compound & space group & system & experiment & method & average volume per atom [Å3/atom] \\
\hline
A15 Mo3Pt & Pm-3n & - & volume 15.50 Å³/atom (diffraction) & GGA-PBEsol & 15 \\
Tl3PoF & Pm-3m & - & - & DFT-LDA & 27 \\
Ti₁₀TaNb & C2/m, monoclinic & (001) biaxial strain, ε = +3.6% & - & HSE & 18 \\
K₂CaTiSe₄ & P2/m, monoclinic & - & - & PET-MAD-S 1.6 (machine-learned potential) & 27 \\
AuVF₆ & R3̄, rhombohedral & - & - & LAK & 14 \\
LiBa4Bi3O12 & Im-3m & +1% uniaxial strain along [111] & - & GGA-PBEsol & 15 \\
Ti₂PdAg & Fm3̄m, cubic & - & - & AM05 & 16 \\
FeZn₆ & Fm3̄m, cubic & (111) biaxial strain, ε = +3% & - & r²SCAN & 15 \\
LaSiTe₃ & P3̄1m, trigonal & - & - & rev-vdW-DF2 & 36 \\
orthorhombic I & - & - & volume 41.15 Å³/atom (100 K, diffraction) & rev-vdW-DF2 & 41 \\
Ca₂Nb₂SnGe & Cmcm, orthorhombic & - & - & SevenNet-l3i5 (machine-learned potential) & 24 \\
Ti₂Cd & P6₃/mmc, hexagonal & - & Ti2Cd (I4/mmm): volume 18.36 Å³/atom (diffraction) & HSE & 18 \\